Crystal  Symmetry  System  Functional  Remark  Result  expt.
FeO6RuSr  P-31c, No. 163  -  MACE-MPA-0 (machine-learned potential)  -  atomic volume 14.2 Å^3/atom  -
In2Mg  I4/mmm, No. 139  +1.5% uniaxial strain along [110]  vdW-DF-cx  -  min. optical phonon freq. at Γ (imag. as negative) 47.23 cm^-1  -
CS2  P63/mmc, No. 194  at 1.5 GPa  MS-PBEl  -  N(E) within ~0.2 eV of EF 0.576 states/eV per atom  -
PtTi  R-3m, No. 166  -  PBEsol  -  atomic volume 15.3 Å^3/atom  PtTi (Pm-3m): volume 16.26 Å³/atom (diffraction)
Cl6CsFeMn  P-31m, No. 162  -  SOGGA  doubtful: it includes the strain energy of another functional's geometry  ΔE vs. P312 order -13.67 meV/atom  -
Mg2O4Sn  C2/m, No. 12  -  mTASK  -  E_onset (α = 10 μm⁻¹) 5.870 eV; R at 589 nm 6.275 %; refractive index at 589 nm 1.668; Im(ñ) at 589 nm 0.000; refractive index at 193 nm 1.890; Im(ñ) at 193 nm 0.227  -
PdSe3Si  C2/m, No. 12  +2% uniaxial strain along [100], other dimensions held  GW (G0W0 from r2SCAN)  -  computed bandgap energy 2.08 eV  -
Ge2Pb3Sn5  R3m, No. 160  -  r2SCAN  -  computed bandgap energy 0.00 eV  -